compound; space group; method; remark; atomic volume [Å^3/atom]; experiment
RbBi2; Fd-3m; r2SCANh; -; 37; -
Cu2MnAl Heusler alloy; Fm-3m; DFT (r2SCAN); -; 13; volume 13.17 Å³/atom (diffraction)
iseite (Mn2Mo3O8); -; HSE06+D3; D3 may have made this false; 11; volume 11.50 Å³/atom (diffraction)
1T-HfTe2; P-3m1; r2SCAN0; -; 33; -
β-NaFeO2-type ZnGeN2; -; r2SCAN0; -; 11; volume 11.40 Å³/atom (diffraction)
orthorhombic LaInO3; Pnma; DFT (PBE); -; 14; volume 13.97 Å³/atom (295 K, diffraction)
ulexite (NaCaB5O6(OH)6·5H2O); -; DFT (PBEsol); -; 8; volume 8.61 Å³/atom (diffraction)
BaMn2P2; I4/mmm; DFT (r2SCAN); -; 21; volume 21.29 Å³/atom (diffraction)
thiospinel CuRh2S4; -; DFT (r2SCAN); -; 17; volume 16.76 Å³/atom (diffraction)
monoclinic TaNi3; -; DFT (r2SCAN); -; 12; TaNi3 (Pmmn): volume 12.34 Å³/atom (diffraction)
inverse spinel NiFe2O4; Imma; optB86b-vdW; -; 10; -
cubic BAs; F-43m; r2SCAN, at 300 K with vibrations; -; 14; volume 13.63 Å³/atom (diffraction)